First-principles data

With DD-RSH-CAM with spin-orbit coupling, we obtain for rhombohedral Ba3Bi2O8 in R-3m a calculated band gap of 4.38 eV.
With DFT-HSE06, we obtain for triclinic BGGS in P1 a calculated band gap of 3.49 eV. As measured, BaGa2GeS6 (trigonal, R3) has a band gap of 3.26 eV.
Calculations on orthorhombic N3VZn2 in Cmc2_1 with DFT-HSE06 yield a calculated band gap of 2.47 eV. When N3VZn2 (alloy, P63mc) is measured, the band gap is 2.15 eV (film, optical transmittance edge).
Calculations on orthorhombic CCo2Ho2Sn in Immm with DFT-r2SCAN (remark: 4f levels left out) yield a calculated band gap of 0.00 eV.
Calculations on trigonal strontium magnesium tantalate in P-3m1 with DFT-HSE06 yield a calculated band gap of 4.90 eV.
Calculations on Cs2Cd2O3 in P21/c with DFT-HSE06 yield a calculated band gap of 2.12 eV.
Calculations on β-tin tetraborate with DFT-HSE06 yield a calculated band gap of 4.77 eV.
With DFT-HSE06, we obtain for triclinic O72VW5Y36 in P-1 a calculated band gap of 0.00 eV.
With DFT-r2SCAN, we obtain for trigonal magnesium antimonate in P-31m a calculated band gap of 3.10 eV. In experiments on MgSb2O6 (P42/mnm), the optical gap is 4.05 eV (the middle of three measurements from 3.86 to 4.3 eV, at an unstated temperature).
With DFT-HSE06, we obtain for Na7Sr8Mn8CuH48 in Imm2 a calculated band gap of 2.55 eV.
With DFT-r2SCAN, we obtain for benitoite-type KMgO9P3 a calculated band gap of 5.83 eV.
Calculations on tetragonal GeO24Pb8Ti3Zr4 in I4mm with r²SCANh yield a calculated band gap of 3.36 eV.